According to HSE06, MnP-type NiSi in Pnma (+4.5% biaxial strain in the (001) plane) has an atomic volume of 12 Å^3/atom. Experiment gives unstrained NiSi (Pnma) a volume of 12.10 Å³/atom (diffraction).
According to PET-OMat-S (machine-learned potential), TiTa2V3C3 in P3m1 has an atomic volume of 12 Å^3/atom.
At the HSE06 level, ordered BaW₀.₅Mo₀.₅O₄ in I-4 shows an atomic volume of 17 Å^3/atom.
According to PET-OMat-S+D3(BJ) (machine-learned potential), HgZn4Se2Te3 in R3m (-1.2% uniaxial strain along [11-20]) has an atomic volume of 27 Å^3/atom.
At the HSE06 level, Sc₂Sn in I4/mmm shows an atomic volume of 23 Å^3/atom.
At the HSE06 level, ordered K₀.₅Rb₀.₅MgBi in P4mm shows an atomic volume of 35 Å^3/atom.
At the HSE06 level, W₄CuGa in I422 shows an atomic volume of 15 Å^3/atom.
At the AM05 level, La2NiZn in Amm2 (+1.5% biaxial strain in the (001) plane) shows an atomic volume of 24 Å^3/atom.
At the r²SCAN level, Ti₂Rh in I4/mmm (-1% uniaxial strain parallel to [001]) shows an atomic volume of 15 Å^3/atom.
According to vdW-DF3-opt1, LaAgCu4 in F-43m has an atomic volume of 16 Å^3/atom.
At the MS2 level, Pd₂AgZn in Fm-3m (pressurized to 4 GPa) shows an atomic volume of 14 Å^3/atom.
At the r²SCAN level, CaZnSi₂N₄ in I-4 shows an atomic volume of 11 Å^3/atom.
At the LDA level, Ge5C in Imm2 shows an atomic volume of 18 Å^3/atom.
At the HSE06 level, InAl3SbAs3 in P3m1 (+1.5% biaxial strain in the (10-10) plane) shows an atomic volume of 26 Å^3/atom.
At the vdW-DF-C09 level, Cu₂GeSSe₂ in Cmc2₁ (biaxially strained by -1.2% in the (010) plane) shows an atomic volume of 21 Å^3/atom.
According to HISS, Y₅In in P4/mmm has an atomic volume of 32 Å^3/atom.
According to OFR2, RhPSe in P2₁3 (pressurized to 10 GPa) has an atomic volume of 15 Å^3/atom.
At the AM05 level, PbTe₂ in I4/mcm shows an atomic volume of 33 Å^3/atom.
At the PBEsol level, LaZnP in Cmcm shows an atomic volume of 20 Å^3/atom.
According to HISS, ordered Ga₀.₄Al₀.₆Bi in I-4m2 has an atomic volume of 31 Å^3/atom.
At the vdW-DF3-opt1 level, YScIn2N4 in P4mm (-2% biaxial strain in the (001) plane) shows an atomic volume of 13 Å^3/atom.
At the AM05 level, ScPdCu₂Ni₂ in Imm2 shows an atomic volume of 13 Å^3/atom.
At the LDA level, LiO₂Cl in Cmcm (pressurized to 1 GPa) shows an atomic volume of 12 Å^3/atom. Measurements on LiO2Cl (P42/ncm) at ambient pressure find a volume of 14.35 Å³/atom (293 K, diffraction).
According to PBEsol, TaPt₈ in I4/mmm (-1.6% uniaxial strain parallel to [100]) has an atomic volume of 15 Å^3/atom.
At the rVV10 level, Ge₂As₂Te₅ in P-3m1 shows an atomic volume of 29 Å^3/atom.
According to OFR2, RuPb₂ in I4/mcm (pressurized to 6 GPa) has an atomic volume of 20 Å^3/atom.
According to r2SCAN-L, Zr4Al in I4/m has an atomic volume of 22 Å^3/atom.
According to HSE06, ordered Sn₀.₁Ge₀.₃Si₀.₆ in Imm2 (biaxially strained by -1.5% in the (100) plane) has an atomic volume of 22 Å^3/atom.
According to PBEsol, V₃Cr₂W₇ in Immm (biaxially strained by +1.2% in the (100) plane) has an atomic volume of 14 Å^3/atom.
At the PBEsol level, MgMnO3 in R-3 (remark: not the ground state) shows an atomic volume of 10 Å^3/atom.
At the SevenNet-0 (machine-learned potential) level, BaTlS6I in P-6m2 shows an atomic volume of 32 Å^3/atom.
At the r²SCAN level, Zr₃Ru₂NbN₆ in P3m1 shows an atomic volume of 11 Å^3/atom.